First-principles data

GGA-PBEsol run on BaCrNiAs2 [I-4m2] (remark: without LO-TO splitting) finished: highest zone-center phonon frequency = 304 cm⁻¹
PET-MAD-S 1.6 (machine-learned potential) run on Cu2Ga2Te3S [C2] finished: bulk modulus = 57 GPa
PET-OMAD-S (machine-learned potential) run on Cs2TiCl6 (cesium hexachlorotitanate) [Fm-3m] finished: volume = 29.4 Å³ per atom [measured: volume = 29.64 Å³/atom (diffraction)]
GGA-PBEsol run on Li3N (lithium nitride) [Pm-3m], [001] axis strained uniaxially by -2% finished: energy relative to the unstrained cell = 2.155 meV/atom, uniaxial stress, positive in tension = -2.440 GPa
DFT-LDA run on HgZn2SeTe2 [Imm2] (remark: doubtful: it includes the strain energy of another functional's geometry) finished: formation energy = -0.33 eV per atom
vdW-DF-cx run on Fe2Bi2O7 [C2/m] finished: net magnetic moment = 0.55 μB per atom
GGA-PBEsol run on TiAu3 [I4/mmm] finished: density of states within about 0.2 eV of the Fermi level = 0.774 states/eV per atom, mean Fermi velocity = 3.418 10⁵ m/s, Drude plasma energy (mean over directions) = 4.153 eV, Drude plasma energy (in the basal plane) = 4.399 eV, Drude plasma energy (along c) = 3.611 eV, resistivity times mean free path, ρλ (mean over directions) = 11.04 10⁻¹⁶ Ω m²
GGA-PBEsol run on ordered InP0.8As0.2 [I-4m2] finished: mean electron effective mass = 0.03 electron masses
r²SCAN-L run on TiRhCu [I4mm] finished: density of states within about 0.2 eV of the Fermi level = 0.482 states/eV per atom, mean Fermi velocity = 2.822 10⁵ m/s
MACE-MPA-0 (machine-learned potential) run on YNiB2 [Amm2], at 6 GPa finished: volume = 13.0 Å³ per atom
HSE12 run on HfAgZn2 [F-43m] finished: theoretical band gap = 0.00 eV
r2SCAN meta-GGA run on NaZnAsO4 [I-4], +2% uniaxial strain along [100] finished: lowest optical phonon at the zone centre (negative if imaginary) = 103.3 cm⁻¹, mean electronic relative permittivity = 2.765, long-wavelength refractive index (mean over directions) = 1.663